DFT results

We ran PBE on AlCoAgO3 [Imm2] (remark: not the ground state) and found that its magnetic moment per atom is 0.50 μB per atom. We ran PBEsol on the (010) surface of TiTa2NbO8 [Imm2] (6.9 Å film) (remark: doubtful) and found that its magnetic moment per atom is 0.09 μB per atom. We ran PBE on a slab model of the (001) surface of CoFe2 (around 12 Å thick, {110} surface in the parent cubic setting, substitutional Mo on the outermost Fe sites) and found that its magnetic moment per atom is 1.36 μB per atom. We ran PBE on GdYSb2 [R-3m] and found that its magnetic moment per atom is 1.74 μB per atom. We ran HSE06 on a 2D sheet of chromium silicon telluride [R-3] (layer count 1) and found that its magnetic moment per atom is 0.60 μB per atom. When the (110) surface of Mn2CdSi [P4/mmm] (3.9 Å film) is calculated with LDA, the magnetic moment per atom is 1.65 μB per atom. We ran PBEsol on a CrZrCN(11-20) slab [P3m1] (thickness t = 9.1 Å) and found that its magnetic moment per atom is 0.12 μB per atom. When a CuCo(11-20) slab [P-6m2] (thickness t = 4.9 Å) is calculated with PBEsol, the magnetic moment per atom is 0.86 μB per atom. We ran PBEsol on a B2 iron rhodium(110) slab (thickness t = 12.6 Å) and found that its magnetic moment per atom is 2.11 μB per atom. We ran LDA on ordered FeS0.25Te0.75 [Fmm2] and found that its magnetic moment per atom is 0.83 μB per atom. We ran r2SCAN on a slab model of the (0001) surface of cobalt (ca. 14 Å thick, outermost cobalt exchanged for nickel) and found that its magnetic moment per atom is 1.54 μB per atom. When a monoclinic Cr3Se4(110) slab [C2/m] (thickness t = 7.0 Å) is calculated with RPBE, the magnetic moment per atom is 1.43 μB per atom. We ran PBE on an iron diantimonide(010) slab [Pnnm] (thickness t = 13.0 Å) and found that its magnetic moment per atom is 0.41 μB per atom. We ran PBEsol on the (001) surface of Pd2Ni3 [Immm] (6.8 Å film) and found that its magnetic moment per atom is 0.58 μB per atom. We ran LDA on a sheet of V2CO2 [I-4m2] (2 layers) and found that its magnetic moment per atom is 0.14 μB per atom. We ran WC on the (110) surface of B2 CoFe [Pm-3m] (11.9 Å film) and found that its magnetic moment per atom is 2.22 μB per atom. When a slab model of the (010) surface of Ni2V (ca. 7 Å thick, outermost vanadium exchanged for chromium) is calculated with LDA (VWN), the magnetic moment per atom is 0.45 μB per atom. We ran AM05 on a L10-ordered GaMn(110) slab (thickness t = 7.7 Å) and found that its magnetic moment per atom is 1.41 μB per atom. When Au3Ti [I4/mmm] is calculated with PBEsol, the magnetic moment per atom is 0.07 μB per atom. When bcc iron is calculated with MS2, the magnetic moment per atom is 2.13 μB per atom. Measurements on Fe (Im-3m) find a saturation moment per atom of 2.22 μB (magnetization). We ran PBEsol on a hexagonal GaMn3(0001) slab (thickness t = 6.3 Å) (remark: not the ground state; doubtful: the cells may be in different spin or electronic states, so their differences needn't come from the stated change) and found that its magnetic moment per atom is 0.81 μB per atom. When a sodium chromium disulfide(11-20) slab [P-3m1] (thickness t = 5.3 Å) is calculated with PBEsol, the magnetic moment per atom is 0.50 μB per atom. When a vanadium monoselenide(10-10) slab [P6_3/mmc] (thickness t = 15.8 Å) is calculated with PBEsol, the magnetic moment per atom is 1.01 μB per atom. When a slab model of the (101) surface of cupric oxide (ca. 8 Å thick, outermost oxygen exchanged for selenium) is calculated with LDA, the magnetic moment per atom is 0.00 μB per atom.